DFT results

compound	space group	system	functional	remark	result	measured
Ta4NbMo5	P4/mmm	-	SevenNet-l3i5 (machine-learned potential)	-	lowest zone-center optical phonon frequency (negative if imaginary) 43.54 cm^-1	-
intermetallic CdGa3	Cmmm, #65	under uniaxial strain of -2% in the [010] direction	r2SCAN	-	longest center-to-vertex distance in the Ga coordination polyhedron 3.216 angstrom; mean transverse normal strain 0.814 %	-
CaMnAsH	P4/nmm, #129	-	PET-OMat-S (machine-learned potential)	-	volume 15 Å3/atom	-
C7H9N	C2/c, #15	under 3 GPa pressure	HSE06+D3	-	calculated min. direct gap 4.769 eV	-
RuPt2AgIr4	R-3m	-	MACE-MPA-0 (machine-learned potential)	-	volume 16 Å3/atom	-
C12H16Cl2CuN4O8	P-1, #2	-	r2SCAN+D3(BJ)	doubtful: two programs disagree under rVV10	maximum local spin moment 0.638 μ_B	-
cesium sodium bismuth selenide (CsNa2BiSe4)	I-42m, #121	-	PET-OMat-S (machine-learned potential)	-	bulk modulus B 15 GPa	-
Cd3Zn2Se3Te2	Cm, #8	under uniaxial strain of -0.75% in the [100] direction	r2SCAN	-	longest center-to-vertex distance in the Se coordination polyhedron 2.683 angstrom; mean transverse normal strain 0.238 %	-
barium copper oxide (BaCu2O2)	I4_1/amd, #141	-	vdW-DF-C09	-	volume 16 Å3/atom	volume 16.48 Å³/atom (diffraction)
Cr2B (dichromium boride)	I4/mcm, #140	under uniaxial strain of +1% in the [001] direction	r2SCAN	-	volume 9 Å3/atom	unstrained Cr2B (I4/mcm): volume 9.67 Å³/atom (diffraction)
intermetallic Nb2MoIr	P4/mmm, #123	-	PET-MAD-S 1.6 (machine-learned potential)	without LO-TO splitting	highest phonon wavenumber at q = 0 (without LO–TO splitting) 234 cm^-1	-
SiSeS	P4/mbm, #127	-	r2SCAN	-	density 3.907 g cm⁻³; average nearest-neighbor distance 2.441 angstrom; a 5.955 angstrom; c-axis lattice parameter 6.671 angstrom; ⟨dNN⟩ (Si site, 8-fold coordination) 2.863 angstrom	SiSeS (phase not stated): density 2.67 g/cm³ (orthorhombic, shock-synthesised, X-ray density)
KCrS2O8	P-3, #147	-	PBEsol+U	doubtful	hole effective mass (harmonic mean over directions) 3.673 m₀	-
zirconium molybdenum tin telluride (ZrMo2SnTe8)	P2/m, #10	under 4 GPa pressure	r2SCAN+rVV10	-	mean density of states in a window of roughly ±0.4 eV centred on EF 0.565 states/eV per atom	-
Lu2NBi	P4/nmm, #129	under 8 GPa pressure	r2SCAN	-	a 4.334 angstrom; c-axis lattice parameter 8.542 angstrom; density 11.86 g cm⁻³; average nearest-neighbor distance 2.397 angstrom; shortest N nearest-neighbour distance 2.130 angstrom; longest center-to-vertex distance in the N coordination polyhedron 2.261 angstrom	-
vanadium telluride (V5Te2)	I4/mmm, #139	using the V5Se2 cell parameters	rVV10	-	mean density of states in a window of roughly ±0.2 eV centred on EF 0.949 states/eV per atom	-
B2NP	Pmma, #51	-	rev-vdW-DF2	-	bulk modulus B 94 GPa	-
NbW2CN2	Amm2, #38	-	MACE-MPA-0 (machine-learned potential)	-	volume 10 Å3/atom	-
FeMnNi3	Cmcm	at 5 GPa	r2SCAN	-	longest center-to-vertex distance in the Mn coordination polyhedron 2.673 angstrom; change in cell volume -2.630 %	-
chalcopyrite zinc silicon phosphide	I-42d, #122	-	PBEsol	-	volume 19 Å3/atom	-
intermetallic NpCo2	R-3m, #166	-	r2SCAN	doubtful: the cells may be in different spin or electronic states, so their differences needn't come from the stated change	net magnetization 0.6 μB per atom	-
monoclinic barium bismuthate	C2/m, #12	under uniaxial strain of +4.5% in the [001] direction	r2SCAN	-	a 10.74 angstrom; unit-cell edge length b 6.054 angstrom; c-axis lattice parameter 6.494 angstrom; density 7.744 g cm⁻³; average nearest-neighbor distance 2.283 angstrom; shortest Bi nearest-neighbour distance 2.126 angstrom	BaBiO3 (monoclinic distorted perovskite, C2/m): a = 6.182, b = 6.136, c = 8.663 Å (ceramic, 300 K, X-ray powder diffraction, on the paper's own axes); unstrained BaBiO3 (orthorhombic): density 7.88 g/cm³
Ge2ZnO2Cl2	C2/m, #12	-	LDA	-	hole effective mass (harmonic mean over directions) 1.711 m₀	-
Zr6C2N	P-31m	-	OFR2	-	enthalpy of formation -0.9 eV atom⁻¹	-
rubidium potassium zinc telluride (RbKZnTe)	F-43m, #216	-	r2SCAN	-	elastic constant C44 11.05 GPa; Hill-averaged Poisson ratio 0.258; polycrystalline longitudinal elastic wave velocity vl 2.742 km s⁻¹; S-wave velocity of the polycrystalline material 1.566 km s⁻¹; Debye temperature from elastic constants 154.9 K	-
CaPbTeO6	P312, #149	using the SrPbTeO6 cell parameters	PBEsol	doubtful	hole effective mass (harmonic mean over directions) 4.609 m₀	-
SnCu2SeS2	C2/m, #12	-	HSE06	-	calculated E_gap 0.0 eV	-
intermetallic Nb4MoGa	P4/mcc, #124	-	PBEsol	-	enthalpy of formation 0.1 eV atom⁻¹	-
intermetallic Ti2Ag3	I4/mmm, #139	-	AM05	doubtful: it includes the strain energy of another functional's geometry	enthalpy of formation 0.1 eV atom⁻¹	-
Te	R-3	-	PBEsol	doubtful: it relaxed to a cell whose proportions differ from the given one's by over 8%	calculated min. direct gap 0.252 eV	Te (P3221): band gap 0.33 eV (single crystal, 10 K, absorption edge fitted with exciton theory)
barium lanthanum manganese sulfide (BaLa2MnS5)	I4/mcm, #140	collinear AFM, moments changing sign from one (101) plane to the next	HSE06	-	net magnetization 0.0 μB per atom	-
intermetallic TiCo4Ni	F-43m, #216	-	mBEEF	doubtful	calculated E_gap 0.0 eV	-